CeSn3 [Pm-3m]; r²SCAN0; heat of formation: -0.56 eV atom⁻¹; vs experiment: formation enthalpy = -49.08 kcal/mol (AuCu3 type, 298 K, DTA)
pyrite-type NiS2; LAK; heat of formation: -0.50 eV atom⁻¹; vs experiment: formation enthalpy = -131.4 kJ/mol, or -0.454 eV/atom (298 K)
In6S7 [P21/m]; PBE; heat of formation: -0.52 eV atom⁻¹
V5Si3 [I4/mcm]; revTPSS; heat of formation: -0.68 eV atom⁻¹; vs experiment: formation enthalpy = -393 kJ/mol (298 K)
Pr3Ga3Ge2O10S3 [P-62c]; SCAN; heat of formation: -2.34 eV atom⁻¹
ZrCl3 [P6_3/mcm]; rVV10; heat of formation: -1.95 eV atom⁻¹; vs experiment: ZrCl3 (ZrI3 type): formation enthalpy = -710 kJ/mol
monazite SmPO4; r²SCAN+rVV10; heat of formation: -3.33 eV atom⁻¹; vs experiment: formation enthalpy = -1966 kJ/mol (monazite, powder, 298.15 K, high temperature drop solution calorimetry)
Sr2Si5N8 [Pmn21]; revTPSS; heat of formation: -1.26 eV atom⁻¹